The neutral point defect V<sub>H</sub> in SrPtH<sub>4</sub> (Immm) (36-atom cell) was studied in HSE12s (remark: doubtful), where its net μ<sub>spin</sub> per cell equals 1 μB.
Within HSE06 hybrid DFT, the (100) surface of Ni3B (Cmcm) (6.8 Å film) is found to have a work function φ of 4.71 eV.
Ti<sub>4</sub>MnSe<sub>8</sub> (F-43m) was studied in PBEsol+DMFT, where its calculated band gap equals 0.00 eV.
Within HSE06 hybrid DFT, the neutral point defect P<sub>Ga</sub> (site 1 of 2) in InGa<sub>6</sub>P<sub>7</sub> (R3) (28-atom cell, from the pure elements) (remark: doubtful: it includes the strain energy of another functional's geometry) is found to have a defect formation enthalpy ΔH<sub>f</sub> of 3.33 eV.
Within SevenNet-l3i5 (machine-learned potential), the neutral point defect V<sub>Sn</sub> (next to 12 Ag) in Ag<sub>11</sub>CuSn<sub>3</sub>Sb (Pmm2) (32-atom cell, from the pure elements) is found to have a defect formation enthalpy ΔH<sub>f</sub> of 0.95 eV.
The (10-10) face of Mg<sub>2</sub>Si (dimagnesium silicide) (P-62m) (6.1 Å film) was studied in r2SCAN meta-GGA (remark: doubtful), where its DOS within ~0.2 eV of E<sub>F</sub> equals 0.540 states/eV per atom.
Within DFT (PBEsol), Fe<sub>2</sub>Pt<sub>5</sub>Ni<sub>3</sub> (P4/mmm) is found to have a V/N of 13.1 A^3/atom.
The neutral point defect v<sub>Fe</sub> (site 2 of 2) in YV<sub>4</sub>Fe<sub>8</sub> (I4/mmm) (26-atom cell) was studied in DFT (PBEsol) (remark: doubtful), where its average nearest-neighbor outward relaxation at the defect site equals -0.004 angstrom and its max. displacement of host atoms equals 0.090 angstrom.
CmCl<sub>3</sub>(0001) (P6<sub>3</sub>/m) (8.2 Å film) was studied in r2SCAN meta-GGA, where its surface energy σ equals 0.37 J m-2.
Within DFT (PBEsol), AgBC<sub>4</sub>N<sub>4</sub> (silver tetracyanoborate) (P-43m) is found to have a length of lattice vector a of 5.689 angstrom. As measured, it has a = 5.732 Å (single crystal, single-crystal X-ray diffraction).
ordered AlP<sub>0.4</sub>As<sub>0.2</sub>Sb<sub>0.4</sub> (Imm2) was studied in PET-OMAD-S (machine-learned potential), where its elastic Debye temperature θ<sub>D</sub> equals 359.6 K.
MgGa<sub>5</sub>(110) (C2/m) (3.7 Å film) was studied in DFT-LDA, where its work function φ equals 4.51 eV.
Within OFR2, Ti substituting for Y in YScPt (P31m) (1 in 9) is found to have a DOS within ~0.4 eV of E<sub>F</sub> of 0.966 states/eV per atom.
The point defect Mn<sub>Ni</sub> in Mg<sub>2</sub>Sc<sub>3</sub>Ni<sub>3</sub> (P6<sub>3</sub>/mcm) (1 in 12) was studied in HSE06 hybrid DFT, where its DOS within ~0.4 eV of E<sub>F</sub> equals 0.622 states/eV per atom, its spin polarization near E<sub>F</sub> equals -1.99 %, its net μ<sub>spin</sub> per cell equals 3.011 μB and its maximum spin magnetic moment on a single atom equals 4.308 μB.
Mg3CuS2Te2 (C2) was studied in DFT (PBEsol), where its enthalpy of formation equals -0.77 eV atom⁻¹.
Mn substituting for Cu in spinel GeCu2O4 (I41/amd) (1 in 8) was studied in TPSSh (remark: not the ground state), where its calculated largest eigenvalue gap in the neighborhood of the Fermi level equals 1.201 eV, its calculated highest occupied to lowest unoccupied eigenvalue gap equals 0.000 eV, its net μ<sub>spin</sub> per cell equals 10 μB and its maximum spin magnetic moment on a single atom equals 3.684 μB.
Within BEEF-vdW, ordered BaMg<sub>0.5</sub>Cd<sub>0.5</sub> (P4/mmm) is found to have a DOS within ~0.4 eV of E<sub>F</sub> of 0.945 states/eV per atom, a polycrystalline shear modulus in the Voigt-Reuss-Hill approximation of 11.20 GPa, a modulus of elasticity (Hill average) of 27.81 GPa, a mixing energy relative to BaMg and BaCd in the Pmma structure of 4.929 meV atom⁻¹, a Poisson's ratio from the Hill-averaged bulk and shear moduli of 0.241 and a longitudinal acoustic velocity (polycrystalline average) of 2.785 km/s.
Mo<sub>5</sub>Ir<sub>4</sub>Ni(101) (P4/mmm) (10.8 Å film) was studied in HSE06 hybrid DFT (remark: doubtful: it includes the strain energy of another functional's geometry), where its surface energy σ equals 3.23 J m-2.
The point defect N<sub>S</sub> (site 2 of 3) in NbW<sub>2</sub>S<sub>3</sub>Te<sub>3</sub> (Cm) (1 in 9) was studied in BEEF-vdW, where its DOS within ~0.4 eV of E<sub>F</sub> equals 0.397 states/eV per atom.
Within DFT (PBEsol), Ga substituting for V in D022 VAl3 (I4/mmm) (1 in 9) is found to have a substitution energy of 2.33 eV.
The neutral point defect V<sub>Ag</sub> (next to 9 Ag and 3 Cu) in Ag<sub>2</sub>Cu<sub>3</sub>Al<sub>2</sub> (R3m) (28-atom cell) was studied in vdW-DF3-opt2, where its DOS within ~0.4 eV of E<sub>F</sub> equals 0.318 states/eV per atom.
Y<sub>2</sub>ScAu<sub>2</sub>(100) (P4/mbm) (11.9 Å film) was studied in r²SCAN+SOC, where its calculated band gap equals 0.00 eV.
The point defect Pt<sub>Ir</sub> (site 2 of 2) in Zr<sub>2</sub>CrIr<sub>2</sub>CuAl<sub>2</sub> (P-4m2) (1 in 8) was studied in BEEF-vdW, where its DOS within ~0.4 eV of E<sub>F</sub> equals 0.522 states/eV per atom, its spin polarization near E<sub>F</sub> equals -17.25 %, its net μ<sub>spin</sub> per cell equals 8.972 μB and its maximum spin magnetic moment on a single atom equals 2.605 μB.
The point defect Br<sub>Si</sub> in FeSi-type ruthenium monosilicide (P2<sub>1</sub>3) (1 in 16) was studied in DFT (PBEsol), where its substitution energy equals 4.68 eV.